Simulation summary

Within RPBE, B2 ScAg is found to have a unit cell dimension a of 3.479 Å. Experiment gives it a = 3.412 Å (experimental lattice constant quoted from earlier work).